At the revPBE+D3(BJ) level, a (11-20)-cut slab of MgZnSe2 (approximately 10 Å thick) shows an IP of 5.86 eV.
At the DFT (PBEsol) level, the (11-20) surface plane of Pb2SeTe (space group R-3m) (4.4 Å thick film) shows an IP of 4.76 eV.
At the PBE0@PBE level, a two-dimensional structure of BiSbTe3 (space group R3m) (2L) (remark: doubtful) shows an IP of 5.08 eV.
At the DFT (PBEsol) level, the (100) surface of Mg3F2Br4 (space group I4/mmm) (11.6 Å film) shows an IP of 7.27 eV.
According to HSE06@PBE, the (110) surface plane of zinc-blende gallium arsenide (4.1 Å thick film) has an IP of 5.62 eV. Experimentally, it has an ionisation energy of 5.47 eV ((110) face).
At the DFT-LDA level, the (010) surface of Mn2V2O7 (space group C2/m) (4.3 Å film) shows an IP of 4.70 eV. Measurements on Mn2V2O7 (phase not stated) find an ionisation energy of 5.5 eV (n-type film, UPS).
At the DFT (PBE) level, the (11-20) surface plane of R8 silicon (space group R-3) (11.8-Å-thick slab passivated with hydrogen) shows an IP of 4.55 eV.
At the HSE06 hybrid DFT level, a sulfur-on-selenium substitution (S(Se)) in a sheet of germanium selenide (GeSe) (site fraction 1/18) shows an IP of 4.88 eV.
At the r2SCAN meta-GGA level, the (11-20) surface plane of CdSnTe3 (space group R3m) (4.4 Å thick film) shows an IP of 5.26 eV.
According to DFT (PBE), the (001) surface of ZrTiO4 (space group P21212) (11.4 Å film) has an IP of 4.69 eV.
According to DFT (PBE), the (11-20) surface plane of InAuSb2 (space group R3m) (6.8 Å thick film) has an IP of 4.23 eV.
At the HSE06 hybrid DFT level, a sheet of Janus SnSSe (space group P3m1) (3 layers) (remark: doubtful) shows an IP of 6.18 eV.